Within GGA-PBEsol, BiSbSiO<sub>5</sub> (Cm, No. 8) is found to have a mean distance from Bi to its 6 nearest neighbours of 2.373 Å and a mean distance from Sb to its 6 nearest neighbours of 2.309 Å. MoRu3RhAl3 (Amm2) was studied in MACE-MPA-0 (machine-learned potential), where its lowest optical phonon at the zone centre (negative if imaginary) equals 104.3 cm⁻¹. BaCuSnSb (Cmcm, No. 63) was studied in GGA-PBEsol, where its volume equals 26.4 Å³ per atom. Within EAM (force field), ZrTiPd (P4/nmm, No. 129) (+0.8% equibiaxial strain in (001)) (remark: doubtful: it relaxed to a cell whose proportions differ from the given one's by over 8%; without LO-TO splitting) is found to have a highest zone-center phonon frequency of 236 cm⁻¹. Within r²SCAN, TaNbRu4Pt2 (I4/mmm) (remark: without LO-TO splitting) is found to have a highest zone-center phonon frequency of 245 cm⁻¹. Sc<sub>2</sub>FeRuIn<sub>2</sub> (Amm2, No. 38) (ε_[100] = +3.6%, uniaxial) was studied in HSE, where its longest distance from Ru to its first shell of neighbours equals 2.863 Å and its mean transverse strain equals -1.001 %. Within HSE, MgCd<sub>3</sub>O<sub>4</sub> (P-43m, No. 215) (ε_[110] = -1.5%, uniaxial) is found to have a calculated band gap of 1.81 eV. Within HSE, GaAl<sub>2</sub>PSb<sub>2</sub> (P3m1, No. 156) is found to have a calculated smallest direct gap of 0.215 eV. Within HLE16, FrK4Br5 (Immm) (+3.6% uniaxial strain along [010]) is found to have a calculated smallest direct gap of 6.223 eV. In experiments on BiNbO4 (Pnna), the highest zone-centre phonon is 894 cm⁻¹ (powder, Raman scattering at room temperature). Within SevenNet-0 (machine-learned potential), BiNbO<sub>4</sub> (I4<sub>1</sub>/a, No. 88) (remark: without LO-TO splitting) is found to have a highest zone-center phonon frequency of 736 cm⁻¹. Within r²SCAN, RuPt<sub>2</sub>Al<sub>3</sub> (P4/mmm, No. 123) is found to have a density of states within about 0.4 eV of the Fermi level of 0.230 states/eV per atom and a highest zone-centre vibration of the computed cell of 416.0 cm⁻¹. InGa7Sb8 (F-43m) was studied in HSE, where its mean electron effective mass equals 0.03 electron masses. BaAgCuSi (R3m, No. 160) was studied in GGA-PBEsol, where its elastic constant C13 equals 30.68 GPa, its elastic constant C33 equals 86.44 GPa, its elastic constant C44 equals 14.87 GPa, its Drude plasma energy (mean over directions) equals 4.586 eV, its Drude plasma energy (in the basal plane) equals 5.223 eV and its Drude plasma energy (along c) equals 2.923 eV. BeZnPbSiAs<sub>4</sub> (I-4, No. 82) was studied in HSE, where its calculated band gap equals 0.40 eV. Within PET-OMat-S (machine-learned potential), Cd<sub>2</sub>SeTe (R3m, No. 160) is found to have a volume of 33.1 Å³ per atom. Within GGA-PBEsol, CsTlCuAgBr<sub>3</sub>Cl (P1, No. 1) is found to have a mean electronic relative permittivity of 3.917 and a long-wavelength refractive index (mean over directions) of 1.979.